Computed values

GaIn6Sr2 in P-3m1 was studied in HSE06, where its calculated E_gap equals 0.00 eV. InGeTe3 in R-3 (-1.5% equibiaxial strain in (0001)) was studied in PBEsol0, where its calculated E_gap equals 1.79 eV. MoS2 in P-6m2 (+3% (0001) biaxial strain, out-of-plane dimension fixed) was studied in PBEsol+DMFT, where its calculated E_gap equals 0.61 eV. Sc2LiNaS4 in P3m1 (pressure: 4 GPa) was studied in GW (G₀W₀@r²SCAN), where its calculated E_gap equals 2.97 eV. HfSi3Se8 in C2/m was studied in TPSS, where its calculated E_gap equals 0.00 eV. BaAu2HfS4 in I222 (on the lattice of BaAu2HfSe4) was studied in HSE06, where its calculated E_gap equals 2.43 eV. RhMoTi2 in Fm-3m (at the lattice parameters of Ti2MoCo) was studied in HSE06, where its calculated E_gap equals 0.00 eV. ordered BaMg0.75Zn0.25 in P4/mmm was studied in rMS-RPBEl, where its calculated E_gap equals 0.00 eV. MgGa2SnN4 in Pmm2 was studied in LDA, where its calculated E_gap equals 0.55 eV. MgCdZn4S6 in Cm was studied in LC-ωPBE, where its calculated E_gap equals 8.27 eV. Within evGW0@r²SCAN, VGaMg2O6 in R3 is found to have a calculated E_gap of 4.43 eV. Within PBEsol, SrTiV2O8 in P-3m1 (+3.6% biaxial strain in the (11-20) plane, other dimensions held) is found to have a calculated E_gap of 2.19 eV. In the lab, unstrained Cs2O (R-3m) shows a band gap of 1.65 eV (powder, 4.2 K, optical absorption). anti-CdCl2-type Cs2O (+3% (0001) biaxial strain, out-of-plane dimension fixed) was studied in PBE0@PBE, where its calculated E_gap equals 2.78 eV. InCaSbSe in R3m was studied in LDA, where its calculated E_gap equals 0.46 eV. In the lab, TiS2 (1T, P-3m1) shows a band gap of 0.17 eV. cubic TiS2 was studied in MS-PBEl, where its calculated E_gap equals 0.00 eV. C5H4F2OS2 in C2/c (+0.5% biaxial strain in the (100) plane) was studied in r²SCAN+D3(BJ), where its calculated E_gap equals 3.57 eV. Within WC, Co3Ti3GeSi2 in P-6 (ε = +3% along [0001], all other strain components zero) is found to have a calculated E_gap of 0.00 eV. Ga2In2Te3S in Cmmm was studied in HSE12s, where its calculated E_gap equals 0.20 eV. Within HSE06, PbBePSb in Cc (at the lattice parameters of BeSnPSb) is found to have a calculated E_gap of 0.00 eV. Measurements on unstrained Ta2C (P-3m1) find a band gap of 0 eV (a metal, no gap). alpha-Ta2C in P-3m1 (-1.5% equibiaxial strain in (10-10)) was studied in v2-sregTM, where its calculated E_gap equals 0.00 eV. Within WC, HfPdCu in I4mm (-1.5% biaxial strain in the (110) plane, other dimensions held) is found to have a calculated E_gap of 0.00 eV. Al5Co6Ti in Cmmm was studied in HSE06, where its calculated E_gap equals 0.00 eV. Within PBEsol, Ga2Na2SeTe3 in Fmm2 (+2.4% (010) biaxial strain, out-of-plane dimension fixed) is found to have a calculated E_gap of 0.42 eV. BiAlSiS in P3m1 was studied in HSE06+D3(BJ), where its calculated E_gap equals 0.69 eV.